Calculated properties

Task: estimate the PBEsol result for InAlTe3 (P21/c).
Answer: cell volume per atom 33 Å³ per atom

Task: estimate the r2SCAN result for rock-salt NaBr (Fm-3m) (remark: doubtful: the differences between the cells may be largely numerical noise or rounding).
Answer: cell volume per atom 26 Å³ per atom
In the lab, it shows a volume of 26.64 Å³/atom (diffraction).

Q: What does MACE-MPA-0 (machine-learned potential) give for AgInS2O8 (C2/m)?
A: The cell volume per atom is 15 Å³ per atom.

Task: estimate the CHGNet 0.3.0 (machine-learned potential) result for CoPt8 (I4/mmm).
Answer: cell volume per atom 15 Å³ per atom

Task: estimate the r2SCAN result for NiSbO4 (I41md).
Answer: cell volume per atom 10 Å³ per atom

Task: estimate the r2SCAN result for MgAgCl3 (P-31m).
Answer: cell volume per atom 23 Å³ per atom

Q: What does PBEsol give for BaMgH4 (Cmcm)?
A: The cell volume per atom is 13 Å³ per atom.

Q: What does HSE06 give for Hg2Zn2S2TeSe (Cm)?
A: The cell volume per atom is 26 Å³ per atom.

Q: What does PBEsol give for Pt4Cu3Al (C2/m) (remark: doubtful: it relaxed to a cell whose proportions differ from the given one's by over 8%)?
A: The cell volume per atom is 13 Å³ per atom.

Task: estimate the r2SCAN result for Fe2NiP (I-4).
Answer: cell volume per atom 11 Å³ per atom

Task: estimate the HSE06 result for Fr2NaInF6 (Fm-3m).
Answer: cell volume per atom 19 Å³ per atom

Q: What does TM give for HfTiMoC2N (Imm2)?
A: The cell volume per atom is 11 Å³ per atom.

Task: estimate the PBEsol result for CaLaAgSe3 (P21/m).
Answer: cell volume per atom 26 Å³ per atom

Q: What does HSE06 give for Mn3FeC4 (Pmm2) (remark: doubtful: the cell isn't fully relaxed)?
A: The cell volume per atom is 11 Å³ per atom.

Q: What does r2SCAN give for Li2AcBS4 (I-42m)?
A: The cell volume per atom is 19 Å³ per atom.

Task: estimate the r2SCAN result for CaC2 (P42/mnm).
Answer: cell volume per atom 17 Å³ per atom
Experiment gives CaC2 (P-1) a volume of 16.32 Å³/atom (diffraction).

Task: estimate the PET-MAD-S 1.6 (machine-learned potential) result for Ta2CN (P3m1).
Answer: cell volume per atom 14 Å³ per atom

Q: What does r2SCAN give for CaRhFeP2 (F222)?
A: The cell volume per atom is 15 Å³ per atom.

Task: estimate the PBEsol result for In4TaNb3O16 (C2).
Answer: cell volume per atom 12 Å³ per atom

Task: estimate the MACE-MPA-0 (machine-learned potential) result for Ca4Mg5Sc (P4/mmm).
Answer: cell volume per atom 29 Å³ per atom

Task: estimate the PET-OMAD-S (machine-learned potential) result for Ti4InN2Se (Amm2).
Answer: cell volume per atom 13 Å³ per atom

Task: estimate the PBEsol result for Nb2AuC (Cmcm).
Answer: cell volume per atom 15 Å³ per atom

Task: estimate the SevenNet-l3i5 (machine-learned potential) result for Co2PtNi2Al5 (P4/mmm).
Answer: cell volume per atom 12 Å³ per atom

Q: What does PBEsol give for BeGeP2 (Fdd2)?
A: The cell volume per atom is 17 Å³ per atom.